Simulation summary

Cu3Au-type PdCu3 by vdW-DF3-opt2 => unit-cell parameter a 3.691 Å; vs lab value: a = 3.662 Å (α', ordered Cu3Au type)
almandine (Fe3Al2Si3O12) by PBEsol, Reuss's bound at 300 K, on the crystal relaxed again in that => bulk modulus 164 GPa; vs lab value: bulk modulus = 168.3 GPa (almandine garnet, powder, 298 K, isothermal, K0' fixed at 4, X-ray compression)
Mn3Sn in P63/mmc by r2SCAN+D3 => bulk modulus 73 GPa; vs lab value: bulk modulus = 64.5 GPa (hexagonal kagome, antiferromagnetic, single crystal, 300 K, resonant ultrasound spectroscopy)
beta-gallium(II) sulfide in P63/mmc, hexagonal by SCAN => heat of formation -0.7 eV per atom; vs lab value: formation enthalpy = -194.1 kJ/mol (298 K)
cubic perovskite cesium calcium chloride in Pm-3m, cubic, structure relaxed with r2SCAN+rVV10 by LC-ωPBE => computed min. direct gap 12.41 eV
xenotime ytterbium phosphate by HSE06 => atomic volume 12 Å^3/atom; vs lab value: volume = 11.52 Å³/atom (diffraction)
rock-salt indium monotelluride by r2SCAN+D4 => atomic volume 30 Å^3/atom; vs lab value: volume = 29.22 Å³/atom (diffraction)
orthorhombic iodine by r2SCAN-L => unit-cell parameter a 7.687 Å, b 4.658 Å, lattice parameter c 9.871 Å; vs lab value: a = 7.159, b = 4.691, c = 9.801 Å (100 K, diffraction, on the paper's own axes)